Simulation summary

r2SCAN gives rock-salt ScN (space group Fm-3m) a cell volume per atom of 11.5 Å^3/atom. As measured, it has a volume of 11.39 Å³/atom (diffraction).
PBE gives LaSbTe3 (space group P2_1/m) a cell volume per atom of 33.5 Å^3/atom.
PBE gives SmYCo17 (space group R3m) a cell volume per atom of 12.7 Å^3/atom.
PET-OMat-S (machine-learned potential) predicts that FeCo2Ni (space group Pmm2) (remark: without LO-TO splitting) has a top zone-centre optical mode of 272 cm-1.
PBE predicts that ZrTi2Nb2N5 (space group R3m) has a near-Fermi-level density of states (DOS, window half-width ≈ 0.2 eV) of 0.397 states/eV per atom.
r2SCAN gives NASICON-type RbSn2P3O12 (ε_[0001] = +1.6%, uniaxial) a mean ε_trans of -0.576 %.
r2SCAN gives Tl3CeF6 (space group Fm-3m) (pressure: 2 GPa) a near-Fermi-level density of states (DOS, window half-width ≈ 0.2 eV) of 0.390 states/eV per atom, a spin polarisation of the electronic states near the Fermi level of 68.15 % and a max. atomic spin moment ms of 0.766 μ_B.
PBE predicts that ZrRu2Nb2N5 (space group Imm2) has a ρ of 8.583 g/cc, an average nearest-neighbour interatomic distance of 2.161 Å, a cell parameter a of 3.256 Å, a lattice parameter b of 4.382 Å, a unit-cell edge length c of 14.89 Å and a ⟨dNN⟩ (Ru site, 6-fold coordination) of 2.169 Å.
PBEsol predicts that Hf2ZrO6 (space group I4/mmm) has a computed bandgap energy of 3.50 eV.
rVV10 predicts that MoSnS4 (space group P2/m) has a near-Fermi-level density of states (DOS, window half-width ≈ 0.2 eV) of 0.383 states/eV per atom, a Voigt–Reuss–Hill shear modulus of 25.69 GPa, a Hill Young's modulus EH of 64.07 GPa and an isotropic Poisson ratio (VRH) of 0.247.
PBE predicts that ordered Cd0.5Zn0.5O (space group R3m) (ε_[0001] = +1%, uniaxial) has a cell volume per atom of 14.6 Å^3/atom.
GFN1-xTB (tight binding) predicts that GaB5N4P2 (space group Cm) (pressure: 1 GPa) (remark: doubtful: the gap is so narrow that the bands may be crossed or inverted) has a computed bandgap energy of 0.05 eV.
MACE-MPA-0 (machine-learned potential) predicts that PbSnO2Te (space group I4mm) has a formation energy from the elements of -0.96 eV per atom.
PBEsol predicts that LiInHf2O6 (space group Pmm2) (pressure: 12 GPa) (remark: doubtful) has a hole conductivity effective mass (directional harmonic mean) of 1.760 m_0.
PBEsol gives ZrTi2NbN4 (space group P2/m) a cell volume per atom of 10.2 Å^3/atom.
PW91 gives Ge2SeTe (space group R-3m) a computed bandgap energy of 0.30 eV.
SevenNet-l3i5 (machine-learned potential) predicts that ordered AlP0.75As0.25 (space group R3m) (ε_[1-100] = -1%, uniaxial) has a strain energy per atom of 0.708 meV/atom and a uniaxial stress (+ tensile, − compressive) of -1.060 GPa.
PBE predicts that PtNi3Ge4 (space group P2_1/m) has a formation energy from the elements of -0.35 eV per atom.
PBE gives Gd2O3 (gadolinium sesquioxide) (space group P-3m1) (fixed La2O3 cell) a max. atomic spin moment ms of 6.778 μ_B.
PBEsol gives Ge2WO5 (space group C2/m) a computed minimum direct band gap of 2.819 eV.
r2SCAN predicts that ScGa (space group Pm-3m) has a cell volume per atom of 18.7 Å^3/atom. In experiments on ScGa (Cmcm), the volume is 19.98 Å³/atom (diffraction).
PBE gives InGaBP3 (space group Cm) a formation energy from the elements of -0.08 eV per atom.
MS2 gives Nb2Ni3Ag (space group R-3m) (remark: doubtful: it includes the strain energy of another functional's geometry) a formation energy from the elements of 0.09 eV per atom.
PBE+D3(BJ) gives Pt4SSe4Te3 (space group Cm) a near-Fermi-level density of states (DOS, window half-width ≈ 0.4 eV) of 0.318 states/eV per atom.
SevenNet-l3i5 (machine-learned potential) gives ruarsite (RuAsS) a cell volume per atom of 16.6 Å^3/atom.
MACE-MPA-0 (machine-learned potential) predicts that Mg2HgS2Se (space group Cm) (fixed Cd2HgS2Se cell) has a min. optical phonon freq. at Γ (imag. as negative) of 42.13 cm-1.
r2SCAN0 gives orthorhombic La2TiO5 (ε_[100] = -3%, uniaxial) a computed bandgap energy of 6.15 eV.
PBEsol predicts that Pb3Ti2SiO9 (space group P4/mmm) has a cell volume per atom of 11.5 Å^3/atom.
PBE gives HgZn7SeTe7 (space group Pm) (ε = +2% along [001], all other strain components zero) a hole conductivity effective mass (directional harmonic mean) of 0.156 m_0, a strain energy per atom of 2.871 meV/atom and a uniaxial stress (+ tensile, − compressive) of 1.637 GPa.
LDA gives Sc3InAl2N6 (space group Cm) (+1.5% (001) biaxial strain, out-of-plane dimension fixed) an electron effective mass of 0.49 m_0.
rev-vdW-DF2 gives Sc3InAl4N8 (space group R-3m) (remark: doubtful: it includes the strain energy of another functional's geometry) a formation energy from the elements of -1.43 eV per atom.
PBEsol predicts that ordered Ge0.25Si0.75 (space group Cm) has a hole conductivity effective mass (directional harmonic mean) of 0.174 m_0.